Calculations on Ba3GeO in Pnma with DD-r2SCANH with spin-orbit coupling yield a calculated E_gap of 0.68 eV. Measurements on it find a band gap of 0.58 eV (orthorhombic inverse perovskite, ceramic, 300 K, diffuse reflectance).
Calculations on AuCuS in Cmcm with HSE yield a calculated E_gap of 1.74 eV.